Task: estimate the r2SCAN+rVV10 result for Sr3Co2O5(OH)2·2H2O in P1.
Answer: E_form -1.77 eV atom⁻¹

Q: What does r²SCAN give for Fe2MnTa3 in P4/mmm?
A: The net magnetic moment μ is 0.32 Bohr magnetons per atom.

Q: What does r2SCANh give for AlF7LaRb in P2_1?
A: The calculated band gap is 8.77 eV.

Task: estimate the r2SCAN+rVV10 result for Bi2Cs2LiY in Pmc2_1.
Answer: D_calc 5.04 g/cc, decomposition energy ΔEd (compound minus competing phases) 63 meV per atom and E_coh per atom 2.83 eV atom⁻¹

Q: What does r²SCAN give for Ca2GeIr2 in C2/c (non-spin-polarized)?
A: The modulus of rigidity (G) is 42 GPa and the modulus of elasticity in tension is 110 GPa.

Task: estimate the r²SCAN result for InLuRh2 in Fm-3m.
Answer: volume per atom 17.4 Å³ per atom

Task: estimate the PBE result for Ni11P2 in C2/m.
Answer: D_calc 8.23 g/cc, decomposition energy ΔEd (compound minus competing phases) 33 meV per atom, E_coh per atom 4.80 eV atom⁻¹ and Fermi-level density of states 0.93 per eV per atom

Task: estimate the r²SCAN result for YFe2H5 in P4/nmm.
Answer: E_form -0.19 eV atom⁻¹

Q: What does HSE06 with spin-orbit coupling give for TlSe-type thallium indium disulfide?
A: The calculated band gap is 1.18 eV.
As measured, TlInS2 (monoclinic layered, C2/c) has a band gap of 2.23 eV (300 K, optical measurements).

Task: estimate the r2SCAN+U result for F6Mn2V in P312.
Answer: volume per atom 12.7 Å³ per atom

Task: estimate the r²SCAN result for Fe3Sb2 in P-6m2.
Answer: E_form 0.18 eV atom⁻¹

Task: estimate the HSE06 result for H3ISi in P2_1/c.
Answer: calculated band gap 5.10 eV

Q: What does r²SCAN give for L12 AlCo3?
A: The D_calc is 7.34 g/cc, the decomposition energy ΔEd (compound minus competing phases) is 106 meV per atom, the E_coh per atom is 4.60 eV atom⁻¹ and the Fermi-level density of states is 0.56 per eV per atom.

Task: estimate the PBEsol result for FeCoSi in Pnma.
Answer: volume per atom 10.3 Å³ per atom

Task: estimate the HSE06 result for Lu2O9Si3 in P-62m.
Answer: calculated minimum direct band gap 6.09 eV

Q: What does HSEsol give for CdIn2Se4 in P-42m?
A: The calculated band gap is 1.76 eV.
As measured, CdIn2Se4 (P-42m) has a band gap of 1.55 eV (photocurrent spectral response in a photoelectrochemical cell).

Task: estimate the r2SCAN+D4 result for BiIrSe3 in Pnma.
Answer: net magnetic moment μ 0.00 Bohr magnetons per atom

Q: What does r²SCAN give for Cs2Ga2GeAs4 in Ima2?
A: The volume per atom is 29.9 Å³ per atom.

Q: What does HSE06 give for AuBr3Rb in C2/m?
A: The calculated minimum direct band gap is 0.85 eV.

Task: estimate the r2SCAN+rVV10 result for Cl14Pd5 in C2/m.
Answer: E_form -0.61 eV atom⁻¹

Task: estimate the r2SCAN+U result for Cr5Na3O8 in R-3m (remark: the magnetic order is undecided).
Answer: net magnetic moment μ 0.00 Bohr magnetons per atom

Q: What does PBE give for Tl3Ag5Se4 in Pm?
A: The E_form is -0.19 eV atom⁻¹.

Q: What does r2SCAN+rVV10 give for palladium(II) oxychloride in I4_1/amd?
A: The net magnetic moment μ is 0.00 Bohr magnetons per atom.

Q: What does PBE give for CCrGeMn in P6_3mc?
A: The calculated band gap is 0.00 eV.

Q: What does PBE give for F6NiPt in P-31c?
A: The site magnetic moment (max.) is 1.60 μ_B, the magnetization is 0.24 T and the energy advantage of parallel spin alignment over the best alternative arrangement is 4 meV per magnetic atom.
In experiments on F6NiPt (LiSbF6 type, R-3), the saturation moment per atom is 0.136 μB (4.2 K, magnetization vs 1/H).

Q: What does HSE06 give for AgK3O in Pm-3m?
A: The calculated minimum direct band gap is 1.49 eV.

Task: estimate the r2SCAN+rVV10 result for Na2NbO6Ru in R-3.
Answer: site magnetic moment (max.) 1.40 μ_B, magnetization 0.00 T and energy advantage of parallel spin alignment over the best alternative arrangement -337 meV per magnetic atom

Task: estimate the r²SCAN result for Mn2O3Zn in P3m1.
Answer: D_calc 4.94 g/cc, decomposition energy ΔEd (compound minus competing phases) 8 meV per atom and E_coh per atom 4.55 eV atom⁻¹

Task: estimate the r²SCAN result for Ir2K3NdO9 in P-3m1.
Answer: E_form -1.63 eV atom⁻¹

Q: What does r²SCAN give for Ga4Li5 in P-3m1?
A: The E_form is -0.37 eV atom⁻¹.

Task: estimate the r²SCAN result for In2MgRh in Cmcm.
Answer: E_form -0.40 eV atom⁻¹

Q: What does r2SCANh give for SrBe4O5 in C2/c?
A: The E_form is -2.98 eV atom⁻¹.